{"formula": "hexagonal WP", "sg": "P-6m2, no. 187", "case": "under uniaxial strain of -2% in the [11-20] direction", "xc": "PBE", "average DOS within approximately ±0.2 eV of the Fermi level [states/eV per atom]": 0.388, "mean Fermi velocity ⟨vF⟩ [10⁵ m/s]": 6.733, "strain energy Es [meV atom⁻¹]": 5.404, "uniaxial tensile stress (negative in compression) [GPa]": -5.915}
{"formula": "cubic perovskite BaMoO3", "case": "under 5 GPa pressure", "xc": "r²SCAN", "average DOS within approximately ±0.2 eV of the Fermi level [states/eV per atom]": 0.366}
{"formula": "hexagonal LiIr", "sg": "P-6m2, no. 187", "case": "sheared by +6.75% between the [0001] and [11-20] axes", "xc": "PBE", "average DOS within approximately ±0.2 eV of the Fermi level [states/eV per atom]": 0.669, "strain energy Es [meV atom⁻¹]": 4.846, "shear stress [GPa]": 1.650}
{"formula": "trigonal FeCoNi", "sg": "P3m1, no. 156", "xc": "LDA", "average DOS within approximately ±0.2 eV of the Fermi level [states/eV per atom]": 1.295, "mean Fermi velocity ⟨vF⟩ [10⁵ m/s]": 2.353, "spin polarisation near the Fermi level [%]": -65.54, "maximum local spin moment [Bohr magnetons]": 2.446}
{"formula": "orthorhombic IrNiGeSi", "sg": "Pmn21, no. 31", "xc": "vdW-DF2", "average DOS within approximately ±0.2 eV of the Fermi level [states/eV per atom]": 0.181}
{"formula": "tetragonal TiTaRu2", "sg": "P4/mmm, no. 123", "case": "biaxial ε∥ = +1%, (110) plane", "xc": "AM05", "average DOS within approximately ±0.2 eV of the Fermi level [states/eV per atom]": 0.780, "mean Fermi velocity ⟨vF⟩ [10⁵ m/s]": 3.535, "strain energy Es [meV atom⁻¹]": 3.106, "mean in-plane stress (negative in compression) [GPa]": 3.441}
{"formula": "orthorhombic NbMoO5", "sg": "Amm2, no. 38", "case": "biaxial ε∥ = -1.2%, (001) plane", "xc": "PBEsol", "average DOS within approximately ±0.2 eV of the Fermi level [states/eV per atom]": 0.328, "mean in-plane stress (negative in compression) [GPa]": -4.618}
{"formula": "Ca2PtZn", "sg": "Amm2", "case": "-1.6% uniaxial strain along [010]", "xc": "PBE", "average DOS within approximately ±0.2 eV of the Fermi level [states/eV per atom]": 0.570, "mean Fermi velocity ⟨vF⟩ [10⁵ m/s]": 4.784, "strain energy Es [meV atom⁻¹]": 0.776, "uniaxial tensile stress (negative in compression) [GPa]": -0.489}
{"formula": "tetrataenite (NiFe)", "case": "under uniaxial strain of +1.5% in the [100] direction", "xc": "LDA", "average DOS within approximately ±0.2 eV of the Fermi level [states/eV per atom]": 0.724, "mean Fermi velocity ⟨vF⟩ [10⁵ m/s]": 4.042, "spin polarisation near the Fermi level [%]": -10.01, "maximum local spin moment [Bohr magnetons]": 2.373, "strain energy Es [meV atom⁻¹]": 2.193, "uniaxial tensile stress (negative in compression) [GPa]": 4.723, "experiment": "unstrained NiFe (alloy, Fm-3m): ordered moment = 2.6 μB (for Fe, neutron diffuse scattering)"}
{"formula": "B1 YSe", "case": "under 4 GPa pressure", "xc": "PBEsol", "average DOS within approximately ±0.2 eV of the Fermi level [states/eV per atom]": 0.468, "mean Fermi velocity ⟨vF⟩ [10⁵ m/s]": 8.894}
{"formula": "rhombohedral IrNiSi4", "sg": "R-3m, no. 166", "xc": "PBE", "average DOS within approximately ±0.2 eV of the Fermi level [states/eV per atom]": 0.227}
{"formula": "TeMoO6", "case": "ultrathin sheet", "xc": "PBE", "remark": "doubtful", "average DOS within approximately ±0.2 eV of the Fermi level [states/eV per atom]": 0.192}
{"formula": "B2 MgAu", "case": "under 10 GPa pressure", "xc": "AM05", "average DOS within approximately ±0.2 eV of the Fermi level [states/eV per atom]": 0.260, "mean Fermi velocity ⟨vF⟩ [10⁵ m/s]": 13.93}
{"formula": "orthorhombic GeIn2S2Te2", "sg": "Imm2, no. 44", "xc": "LDA", "average DOS within approximately ±0.2 eV of the Fermi level [states/eV per atom]": 0.296}
{"formula": "bcc Ag", "xc": "PBEsol", "average DOS within approximately ±0.2 eV of the Fermi level [states/eV per atom]": 0.279, "mean Fermi velocity ⟨vF⟩ [10⁵ m/s]": 13.74, "elastic constant C11 [GPa]": 109.5, "elastic constant C12 [GPa]": 120.2, "elastic constant C44 [GPa]": 69.43}
{"formula": "tetragonal PbBi2SnO6", "sg": "P4/mmm, no. 123", "xc": "LDA", "average DOS within approximately ±0.2 eV of the Fermi level [states/eV per atom]": 0.168}